Calculated properties

monoclinic BaGeAs2O8 (#12), (001)-plane biaxial strain: +0.8%; HSE06+BSE; binding energy of the lowest zero-momentum exciton: 0.755 eV; energy of the lowest optically active exciton: 4.228 eV; reflectance R at λ = 589 nm: 9.340 %; 589 nm refractive index: 1.880
Ag3PSe4 (Pmn21), +1.5% biaxial strain in the (001) plane; PBEsol (remark: doubtful: the gap is so narrow that the bands may be inverted); directionally averaged hole effective mass (harmonic mean): 0.774 m_e
Ga4BN4As (R3m); r²SCAN+rVV10; mean atomic volume: 12.5 Å³/atom
orthorhombic CuSrO2 (#63), +2% axial strain in the [010] direction; OFR2; calculated E_gap: 0.00 eV [lab value: CuSrO2 (Cmcm): optical gap 1.42 eV (roughly, for light polarised along the Cu–O chains, at 300 K, by optical absorption and photoreflectance, on a single crystal)]
monoclinic CH5NS2 (#7), P = 4 GPa; r2SCAN; calculated E_gap: 1.50 eV
tetragonal FeWTa2 (#123), alternating spin-up and spin-down (100) planes; r2SCAN; N(E) within ~0.4 eV of EF: 0.740 states/eV per atom; largest atomic spin magnetic moment: 1.345 μ_B
tetragonal W5NbTa4 (#123); PBEsol; calculated E_gap: 0.00 eV
hexagonal NbB2; optB88-vdW; N(E) within ~0.2 eV of EF: 0.359 states/eV per atom; ⟨vF⟩: 7.982 10⁵ m/s; Hill shear modulus: 194.0 GPa; E_Hill: 473.6 GPa; elastic stiffness c11: 574.3 GPa; elastic stiffness c12: 116.0 GPa [lab value: Young's modulus 630 GPa]
orthorhombic Pb3Sn2Si3 (#38), (001)-plane biaxial strain: -1.5%; HSE06; calculated E_gap: 0.00 eV
Au2Pb3 (P63/mmc); HSE06; incompressibility: 59 GPa
hexagonal Ge3SiC4 (#187), uniaxial [11-20] strain of +2%, laterally clamped; HLE16; directionally averaged hole effective mass (harmonic mean): 0.941 m_e
trigonal Cd6S2SeTe3 (#156); SCAN; calculated E_gap: 0.40 eV
orthorhombic Sn3Cu2Ag2Pd5 (#44); PET-OMat-S (machine-learned potential); mean atomic volume: 16.7 Å³/atom
orthorhombic AlPt3 (#59); r2SCAN; calculated density: 17.05 g/cm3; average nearest-neighbour interatomic distance: 2.730 angstrom; a-axis length: 4.476 angstrom; b-axis lattice constant: 5.565 angstrom; cell parameter along the c axis: 4.787 angstrom; average nearest-neighbor distance at the 12-coordinate Pt site: 2.763 angstrom [lab value: AlPt3 (phase not stated): density 17.453 g/cm³ (X-ray)]
orthorhombic Mo5Ta3 (#44); PBEsol; N(E) within ~0.2 eV of EF: 0.487 states/eV per atom; Hill shear modulus: 108.8 GPa; E_Hill: 285.9 GPa; VRH Poisson's ratio: 0.313; longitudinal wave speed cL in a polycrystal: 5.504 km/s; shear sound speed (polycrystalline): 2.871 km/s
trigonal Ag2YbLiSb2 (#164), (0001)-plane biaxial strain: -1.5%; PBEsol; total energy per atom referenced to zero strain: 3.754 meV atom⁻¹; average in-plane stress (tensile positive): -1.809 GPa
tetragonal Bi3Ba6N2 (#139), uniaxial [110] strain of +2%, laterally clamped; r2SCAN; N(E) within ~0.4 eV of EF: 1.214 states/eV per atom; total energy per atom referenced to zero strain: 2.557 meV atom⁻¹; σ (uniaxial, tension positive): 0.990 GPa
tetragonal CuZn7O8 (#123), (110)-plane biaxial strain: +1%; r2SCAN; N(E) within ~0.4 eV of EF: 0.073 states/eV per atom; spin polarization near the Fermi level: -80.13 %; largest atomic spin magnetic moment: 0.643 μ_B; total energy per atom referenced to zero strain: 1.875 meV atom⁻¹; average in-plane stress (tensile positive): 3.055 GPa
rhombohedral CdSiCl6 (#148); PBEsol; Hill shear modulus: 17.70 GPa; E_Hill: 44.87 GPa; elastic stiffness c11: 49.85 GPa; elastic stiffness c12: 15.01 GPa; elastic stiffness c13: 23.77 GPa
rhombohedral MgBa2N6Si6O6 (#148); HSE06; ΔEf: -1.91 eV atom⁻¹
monoclinic ScYLi2S4 (#10), at the lattice parameters of Li2YScSe4; PBEsol; Debye temperature derived from elastic moduli: 322.7 K
MnFe2Ni (P4/mmm), +1.6% biaxial strain in the (001) plane; HSE06; N(E) within ~0.2 eV of EF: 0.284 states/eV per atom; spin polarization near the Fermi level: -25.95 %; largest atomic spin magnetic moment: 3.406 μ_B
monoclinic Ni8MnFe3 (#12); MEAM (force field); lowest Γ-point phonon frequency excluding acoustic modes (imaginary reported as negative): 115.8 cm-1
tetragonal Cu4CaSrO4 (#119), [100], [001] shear strain component = +6.75%; LDA (remark: doubtful: the cells may differ in a second way, such as a distortion that only some of them made, so their differences needn't come from the stated change); directionally averaged hole effective mass (harmonic mean): 0.902 m_e
BaOsSbO6 (P312); MS2; largest atomic spin magnetic moment: 1.960 μ_B
triclinic Na2BaGeSSe3 (#1); PBEsol; directionally averaged hole effective mass (harmonic mean): 1.022 m_e; energy difference ΔE with respect to the Cm ordered configuration: -4.192 meV atom⁻¹
tetragonal MnRb2Br4 (#139); PBEsol (remark: not the ground state); mean atomic volume: 33.4 Å³/atom
cubic Pd2Yb (#227); r2SCAN; mean atomic volume: 18.1 Å³/atom
trigonal WTiS2Se2 (#164), (0001)-plane biaxial strain: +0.5%; HSE06+D3(BJ); calculated E_gap: 0.00 eV
monoclinic Ti3Si5Ge (#5), -0.75% axial strain in the [100] direction; CHGNet 0.3.0 (machine-learned potential); total energy per atom referenced to zero strain: 0.198 meV atom⁻¹; σ (uniaxial, tension positive): -0.535 GPa
TaNb2Ni2Al7 (Cm), +3% uniaxial strain along [010], other dimensions held; HSE06; calculated E_gap: 0.00 eV
cubic Cu4I3Cl (#215), (001)-plane biaxial strain: -0.5%; optB88-vdW; me*: 0.17 m_e